{"compound": "orthorhombic CaZrO3", "method": "hybrid DFT (HSE06)", "calculated band gap [eV]": 5.64}
{"compound": "rhombohedral Rb2SrGe4", "space_group": "R3m", "method": "hybrid DFT (HSE06)", "calculated band gap [eV]": 1.51}
{"compound": "cubic NaTl2LuF6", "space_group": "Fm-3m", "method": "hybrid DFT (HSE06)", "calculated band gap [eV]": 5.80}
{"compound": "tetragonal Cs2CdCrCl6", "space_group": "P42/mnm", "method": "DFT (PBE)", "calculated band gap [eV]": 0.46}
{"compound": "rhombohedral Tl2PbMo2O8", "space_group": "R-3m", "method": "hybrid DFT (HSE06)", "calculated band gap [eV]": 4.34}
{"compound": "monoclinic Sr2(ClO4)4·5H2O", "space_group": "C2", "method": "an optimally tuned hybrid with spin-orbit coupling", "calculated band gap [eV]": 10.02}
{"compound": "MoSi2O5(AsO4)", "space_group": "Ccc2", "method": "hybrid DFT (HSE06)", "calculated band gap [eV]": 3.02}
{"compound": "TaNCl2", "space_group": "P21/m", "method": "hybrid DFT (HSE06)", "calculated band gap [eV]": 3.19}
{"compound": "LiSrAs", "space_group": "P-6m2", "method": "r2SCAN+rVV10", "calculated band gap [eV]": 0.98}
{"compound": "hexagonal PbI2", "space_group": "P63mc", "method": "DFT (PBE)", "calculated band gap [eV]": 2.44, "experiment": "PbI2 (P63mc): band gap 2.49 eV (nanostructure, 27 nm, 4 K, band-edge exciton photoluminescence peak wavelength)"}
{"compound": "tetragonal BaAg2GeS4", "space_group": "I-42m", "method": "hybrid DFT (HSE06)", "calculated band gap [eV]": 1.67, "experiment": "band gap 2.12 eV (tetragonal)"}
{"compound": "double perovskite Cs2NaYCl6", "method": "hybrid DFT (HSE06)", "calculated band gap [eV]": 6.56}
{"compound": "monoclinic Pd3S4Cl2", "space_group": "C2/m", "method": "hybrid DFT (HSE06)", "calculated band gap [eV]": 1.37}
{"compound": "cubic Li3VO4", "space_group": "P-43m", "method": "hybrid DFT (HSE06)", "calculated band gap [eV]": 5.55, "experiment": "Li3VO4 (Pmn21): optical gap 3.87 eV (single crystal, UV-visible transmission edge)"}
{"compound": "monoclinic TiAs2Se2S3", "space_group": "C2", "method": "vdW-DF-cx", "calculated band gap [eV]": 0.37}
{"compound": "monoclinic Mn(NH3)Se", "space_group": "P21/m", "method": "r2SCAN+rVV10", "calculated band gap [eV]": 2.41}
{"compound": "triclinic ordered Na3.5Li0.5GeO4", "space_group": "P1", "method": "hybrid DFT (HSE06)", "calculated band gap [eV]": 4.78}
{"compound": "orthorhombic Au2HgP2", "space_group": "Cmcm", "method": "hybrid DFT (HSE06)", "calculated band gap [eV]": 0.00}
{"compound": "tetragonal CsLiCdS2", "space_group": "I-4m2", "method": "hybrid DFT (HSE06)", "calculated band gap [eV]": 3.19}
{"compound": "monoclinic AgCo2Cl6", "space_group": "C2/m", "method": "r2SCAN+U", "calculated band gap [eV]": 0.32}
{"compound": "monoclinic Ga7Te8I5", "space_group": "Pm", "method": "DFT (r2SCAN)", "calculated band gap [eV]": 0.54}
{"compound": "orthorhombic Cs2Ba3SnCl4", "space_group": "Immm", "method": "HSEsol", "calculated band gap [eV]": 0.30}
{"compound": "RbLi3TiO4", "space_group": "P-1", "method": "hybrid DFT (HSE06)", "calculated band gap [eV]": 5.74}
{"compound": "orthorhombic NaPd2B2", "space_group": "Fddd", "method": "DFT (PBE)", "calculated band gap [eV]": 0.00}